First-principles data

rhombohedral GeBiSbSe4 [R3m, #160], freestanding sheet, 1L | r2SCAN+rVV10 | calculated band gap: 0.18 eV
r-boron nitride [R3m, #160], freestanding sheet, 2 ML | PBE0@PBE | calculated band gap: 6.39 eV [experiment: BN (R3m): optical gap = 6.15 eV (film, 1 layer, 4 K, deep-UV reflectance contrast)]
Sn3HfSe2S6, freestanding sheet | HSE06@PBE | calculated band gap: 1.38 eV
CdAu2Ca, (110) thin film, ~7 Å thick, outermost Ca replaced by Mg | r2SCAN | calculated band gap: 0.00 eV
rhombohedral BiSnSbSe4 [R3m, #160] | PBE0 | calculated band gap: 0.94 eV
NiAs-type PtSb [P63/mmc], (11-20) surface, 10.6 Å film | PBE | calculated band gap: 0.00 eV [experiment: bulk PtSb (B8_1, P63/mmc): band gap = 0 eV (a metal, no gap)]
tungstenite (tungsten disulfide) [P63/mmc, #194], freestanding sheet, 3 ML | LDA | calculated band gap: 1.12 eV [experiment: WS2 (P63/mmc): band gap = 2.73 eV (monolayer, two-photon absorption)]
CaMn2P2 [P-3m1] | r2SCAN | calculated band gap: 0.00 eV